Calculated properties

With DFT (PBEsol), we obtain for the (100) surface of Ag2InGaSe4 (I-4) (film thickness 6.0 Å) a CBM depth below vacuum of 4.93 eV.

With DFT (PBEsol), we obtain for a (10-10) film of Ta2NbN3 (~9 Å thick, indexed on the ordered crystal's axes, outermost N replaced by P) an average DOS within approximately ±0.2 eV of the Fermi level of 0.444 states/eV per atom.

With DFT-LDA, we obtain for a (10-10) film of Re3Co (about 9 Å thick, with Mo for the outermost Re) a mean distance to the closest neighbouring atom of 2.576 Å, an out-of-plane distance between the outermost atoms of 7.476 Å and a first-neighbor distance from a substitutional site to the film's host atoms of 2.544 Å.

With r2SCAN meta-GGA, we obtain for Zr5Bi3As (P63/mcm) an average DOS within approximately ±0.4 eV of the Fermi level of 0.572 states/eV per atom.

Calculations on sulfur substituting for chlorine in β-CsCl (1-in-16 replacement) with r2SCAN meta-GGA yield a lattice parameter a of 7.011 Å, a ⟨d⟩ from the doped site to its 6 NNs of 3.543 Å and a relative change in mean atomic volume of 0.333 %.

Calculations on Te substituting for I (site 4 of 4) in BiI (P-1) (1 in 16) with PBE+D3(BJ) (remark: doubtful: the moment doesn't fit the electron count, so bands are partly filled on this k-mesh) yield a net magnetic moment of the simulation cell (spin only) of 0.777 μ_B and a maximum spin magnetic moment on a single atom of 0.216 μ_B.

With PET-MAD-S 1.6 (machine-learned potential), we obtain for the (11-20) surface of NaLiAl2S4 (P3m1) (7.7 Å film) a surface energy γ of 0.14 J/m^2.

With DFT (PBEsol), we obtain for the (11-20) surface of θ-TaN (P-6m2) (film thickness 5.9 Å) an average DOS within approximately ±0.2 eV of the Fermi level of 0.558 states/eV per atom.

With PBEsol+D3(BJ), we obtain for phosphorus substituting for oxygen (next to 3 Cd and 1 Zn) in MgCdZn2O4 (R3m) (6.25% P doping) (remark: doubtful) a net magnetic moment of the simulation cell (spin only) of 0.344 μ_B and a maximum spin magnetic moment on a single atom of 0.090 μ_B.

Calculations on 2H-WSSe with HSE06@PBE yield a calculated width of the largest electronic gap close to EF of 1.282 eV and a calculated energy gap between occupied and unoccupied states of 1.282 eV. Experimentally, WSSe (P3m1) has an optical gap of 1.84 eV (film, 1 layer, photoluminescence band centre).

Calculations on the (100) surface of ordered InP0.8Sb0.2 (I-4m2) (film thickness 6.4 Å) with DFT (PBEsol) yield a surface energy γ of 0.65 J/m^2.

With DFT (PBEsol), we obtain for Cs2TeBr5Cl (I4mm) an average volume per atom of 35.1 Å³ per atom.

Calculations on orthorhombic ZrRuP with DFT (PBEsol) yield a formation energy per atom of -1.22 eV/atom.

Calculations on B substituting for C (next to 2 Hf and 4 Ta) in HfTaC2 (P4/mmm) (1 in 16) with r2SCAN meta-GGA yield a lattice parameter a of 3.221 Å, a unit-cell parameter c of 4.541 Å, a ⟨d⟩ from the doped site to its 6 NNs of 2.279 Å and a relative change in mean atomic volume of 0.607 %.

Calculations on a neutral selenium-site vacancy (site 2 of 3) in ordered PtS0.5Se1.5 (P3m1) (24-atom cell, chemical potentials of the pure elements) with PET-OMAD-S (machine-learned potential) (remark: doubtful: it includes the strain energy of another functional's geometry) yield a formation energy of 2.00 eV.

With DFT (PBE), we obtain for Ti3GeO8 (Immm) a highest Γ-point phonon frequency of the simulation cell of 772.2 1/cm.

Calculations on NaScZn4N4 (P2/m) with DFT (PBEsol) yield an aggregate shear-wave velocity VS of 3.783 km s⁻¹ and a θD from elastic constants of 557.8 K.

Calculations on the (001) surface of rutile TiO2 (film thickness 4.5 Å) with PW91 yield a VBM depth below vacuum of 5.49 eV. In experiments on the (001) surface of TiO2 (P42/mnm), the ionisation energy is 7.57 eV (single crystal, (001) face, UPS work function plus XPS valence-band edge).

With DFT (PBEsol), we obtain for Al substituting for Be in NaBeSb (P63/mmc) (under -1.6% of biaxial strain in the (0001) plane, 1 in 8) a calculated energy gap between occupied and unoccupied states of 0.000 eV.

Calculations on the (11-20) surface of delafossite PdCoO2 (R-3m) (5.6 Å film) with DFT (PBEsol) yield a mean distance to the closest neighbouring atom of 1.867 Å, a film thickness t from the outermost nuclear positions of 4.186 Å and a shortest interatomic distance of 1.821 Å.

Calculations on PbGe (F-43m) with DFT (PBE) yield an average DOS within approximately ±0.2 eV of the Fermi level of 0.196 states/eV per atom and an average band velocity magnitude at EF of 7.947 10⁵ m/s.

Calculations on a neutral germanium-site vacancy in phenacite-type Ge3N4 (28-atom supercell, Ge-rich conditions) with r2SCAN meta-GGA (remark: doubtful: it includes the strain energy of another functional's geometry) yield a formation energy of 9.11 eV.

Calculations on KCuMnS2 (I-4m2) with MACE-MPA-0 (machine-learned potential) yield an average volume per atom of 21.7 Å³ per atom.

With DFT (PBE), we obtain for V substituting for Mo in Sr2ZnMoO6 (I4/m) (1 in 4) a calculated width of the largest electronic gap close to EF of 1.962 eV and a calculated energy gap between occupied and unoccupied states of 0.000 eV. Measurements on undoped Sr2ZnMoO6 (I4/m) find a band gap of 2.7 eV (powder, diffuse reflectance).